Q: What does DFT-HSE06 give for Rb2Co2O3 in Pnma?
A: The electronic dielectric constant is 3.25, the index of refraction is 1.80, the Δn is 0.263, the below-gap reflectance is 0.082 and the high-frequency polarizability α∞ is 14.6 Å³ per formula unit.

Q: What does DFT-HSE06 give for AlCuTeSe in I2₁2₁2₁?
A: The electronic dielectric constant is 7.11, the index of refraction is 2.67, the Δn is 0.013, the below-gap reflectance is 0.207 and the high-frequency polarizability α∞ is 15.7 Å³ per formula unit.

Task: estimate the DFT-HSE06 result for CuYSe₂ in P3m1.
Answer: electronic dielectric constant 7.50, index of refraction 2.74, Δn 0.061, below-gap reflectance 0.216 and high-frequency polarizability α∞ 15.1 Å³ per formula unit

Q: What does DFT-HSE06 give for ZnBa₂TeO₆ in Fm3̄m?
A: The electronic dielectric constant is 4.01, the index of refraction is 2.00, the Δn is 0.000, the below-gap reflectance is 0.111 and the high-frequency polarizability α∞ is 16.2 Å³ per formula unit.

Q: What does DFT-r2SCAN give for Hg₃S₂F₂ in I2₁3?
A: The electronic dielectric constant is 5.25, the ionic part of the relative permittivity is 17.7, the index of refraction is 2.29, the Δn is 0.000, the below-gap reflectance is 0.154 and the high-frequency polarizability α∞ is 19.2 Å³ per formula unit.

Task: estimate the DFT-HSE06 result for AuSrBaP in F4̄3m.
Answer: electronic dielectric constant 14.9, index of refraction 3.86, Δn 0.000, below-gap reflectance 0.347 and high-frequency polarizability α∞ 22.0 Å³ per formula unit

Q: What does DFT-r2SCAN give for Cu₂AgPS₄ in Pmn2₁?
A: The electronic dielectric constant is 7.83, the ionic part of the relative permittivity is 1.75, the index of refraction is 2.80, the Δn is 0.076, the below-gap reflectance is 0.224 and the high-frequency polarizability α∞ is 24.5 Å³ per formula unit.

Q: What does DFT-HSE06 give for strontium peroxide in Pnma?
A: The electronic dielectric constant is 2.83, the index of refraction is 1.68, the Δn is 0.142, the below-gap reflectance is 0.065 and the high-frequency polarizability α∞ is 4.12 Å³ per formula unit.

Task: estimate the DFT-HSE06 result for aragonite-type strontium carbonate.
Answer: electronic dielectric constant 2.58, index of refraction 1.61, Δn 0.143, below-gap reflectance 0.054 and high-frequency polarizability α∞ 5.32 Å³ per formula unit
In experiments on SrCO3 (Pnma), the refractive index is 1.61 (at 589 nm) and the size of the birefringence is 0.148 (strontianite, at 589 nm, gamma minus alpha).

Q: What does DFT-HSE06 give for ZnY₆Si₂S₁₄ in P3?
A: The electronic dielectric constant is 6.29, the index of refraction is 2.51, the Δn is 0.009, the below-gap reflectance is 0.185 and the high-frequency polarizability α∞ is 72.6 Å³ per formula unit.

Task: estimate the DFT-r2SCAN result for actinium(III) oxide in P3̄m1.
Answer: electronic dielectric constant 4.19, ionic part of the relative permittivity 19.9, index of refraction 2.05, Δn 0.011, below-gap reflectance 0.118 and high-frequency polarizability α∞ 11.3 Å³ per formula unit

Task: estimate the DFT-r2SCAN result for NdCsO₂ in P6₃/mmc.
Answer: electronic dielectric constant 3.90, ionic part of the relative permittivity 14.8, index of refraction 1.97, Δn 0.079, below-gap reflectance 0.107 and high-frequency polarizability α∞ 9.51 Å³ per formula unit

Task: estimate the DFT-r2SCAN result for BiTa7O19 in P-6c2.
Answer: electronic dielectric constant 5.46, ionic part of the relative permittivity 46.1, index of refraction 2.34, Δn 0.058, below-gap reflectance 0.160 and high-frequency polarizability α∞ 48.0 Å³ per formula unit

Q: What does DFT-HSE06 give for calcium orthogermanate in Fddd?
A: The electronic dielectric constant is 2.97, the index of refraction is 1.72, the Δn is 0.017, the below-gap reflectance is 0.071 and the high-frequency polarizability α∞ is 9.24 Å³ per formula unit.

Q: What does DFT-HSE06 give for cubic antiperovskite rubidium auride oxide?
A: The electronic dielectric constant is 3.56, the index of refraction is 1.89, the Δn is 0.000, the below-gap reflectance is 0.094 and the high-frequency polarizability α∞ is 17.8 Å³ per formula unit.

Task: estimate the r²SCAN+U and HSE06 result for CaNi₃C₄O₁₂ in R32.
Answer: electronic dielectric constant 3.09, ionic part of the relative permittivity 5.69, index of refraction 1.76, Δn 0.209, below-gap reflectance 0.076 and high-frequency polarizability α∞ 19.6 Å³ per formula unit

Q: What does DFT-HSE06 give for Fe₂Sr₃TeO₉ in P3̄m1?
A: The electronic dielectric constant is 4.38, the index of refraction is 2.09, the Δn is 0.049, the below-gap reflectance is 0.125 and the high-frequency polarizability α∞ is 23.5 Å³ per formula unit.

Q: What does DFT-HSE06 give for beta-barium orthotitanate?
A: The electronic dielectric constant is 3.46, the index of refraction is 1.86, the Δn is 0.046, the below-gap reflectance is 0.091 and the high-frequency polarizability α∞ is 13.4 Å³ per formula unit.
In the lab, it shows a refractive index of 1.891 (at 589 nm, least principal value).

Q: What does DFT-HSE06 give for CdO in P63mc?
A: The electronic dielectric constant is 4.78, the index of refraction is 2.19, the Δn is 0.013, the below-gap reflectance is 0.139 and the high-frequency polarizability α∞ is 4.34 Å³ per formula unit.
In the lab, CdO (monteponite (halite type), Fm-3m) shows a refractive index of 2.49 (at 589 nm). In the lab, CdO (rock salt, Fm-3m) shows an electronic permittivity of 6.2.

Task: estimate the r²SCAN and r²SCAN+rVV10 result for GaAl4Sb5 in Imm2.
Answer: electronic dielectric constant 10.9, ionic part of the relative permittivity 1.29, index of refraction 3.31, Δn 0.012, below-gap reflectance 0.287 and high-frequency polarizability α∞ 53.3 Å³ per formula unit

Q: What does DFT-HSE06 give for NpBr3 in Cmcm?
A: The electronic dielectric constant is 4.54, the index of refraction is 2.13, the Δn is 0.358, the below-gap reflectance is 0.130 and the high-frequency polarizability α∞ is 15.4 Å³ per formula unit.

Q: What does r²SCAN and r²SCAN+rVV10 give for SrBr₂·6H₂O in P321?
A: The electronic dielectric constant is 2.50, the ionic part of the relative permittivity is 3.86, the index of refraction is 1.58, the Δn is 0.047, the below-gap reflectance is 0.051 and the high-frequency polarizability α∞ is 18.6 Å³ per formula unit.
In experiments on SrBr2·6H2O (P321), the refractive index is 1.54 (at 589 nm, along c, grain immersion in white light).

Q: What does DFT-HSE06 give for zinc(II) selenide in R3m?
A: The electronic dielectric constant is 6.00, the index of refraction is 2.45, the Δn is 0.009, the below-gap reflectance is 0.177 and the high-frequency polarizability α∞ is 6.79 Å³ per formula unit.
Experiment gives ZnSe (F-43m) an electronic permittivity of 5.9 and a refractive index of 2.66 (at 588 nm).

Task: estimate the DFT-HSE06 result for disodium tellurite in P2₁/c.
Answer: electronic dielectric constant 3.18, index of refraction 1.78, Δn 0.114, below-gap reflectance 0.079 and high-frequency polarizability α∞ 8.67 Å³ per formula unit